DFT results

[r2SCAN+rVV10] ScZr2N3 [Immm]: cell volume per atom = 11.7 Å^3/atom
[r2SCAN+rVV10] half-Heusler TiRhSb [#216], treated as non-magnetic: cell volume per atom = 18.8 Å^3/atom
[r2SCAN] Tb3PSe2 [#71]: cell volume per atom = 23.7 Å^3/atom
[r2SCAN] BiCu7O12 [#204]: cell volume per atom = 9.6 Å^3/atom
[r2SCAN] Cu2Au [#63]: cell volume per atom = 13.6 Å^3/atom
[r2SCAN+rVV10] Bi3OSe3 [#176]: cell volume per atom = 28.0 Å^3/atom
[r2SCAN] Y2TlPb3 [#38]: cell volume per atom = 28.2 Å^3/atom
[r2SCAN] Tb4ZnSi3 [Pmc21], no spin: cell volume per atom = 22.4 Å^3/atom
[LDA] Ti2Ta3Mo4 [I4/mmm]: cell volume per atom = 15.7 Å^3/atom
[r2SCAN+rVV10] CsTl3Bi2 [#191]: cell volume per atom = 36.3 Å^3/atom
[HSE06] YCu2Te3 [#12]: cell volume per atom = 27.6 Å^3/atom
[r2SCAN+D4] Sb2TeSe2 [R3m]: cell volume per atom = 29.2 Å^3/atom; vs expt.: volume = 28.79 Å³/atom (diffraction)
[r2SCAN] Cu2HgSnTe3S [#8]: cell volume per atom = 27.8 Å^3/atom
[HSE06] Ba2Sn3S8 [Pc]: cell volume per atom = 30.6 Å^3/atom
[r2SCAN] Y36WMo5O72 [#2]: cell volume per atom = 13.5 Å^3/atom
[r2SCAN] Hf4MoC3N2 [R-3m]: cell volume per atom = 11.7 Å^3/atom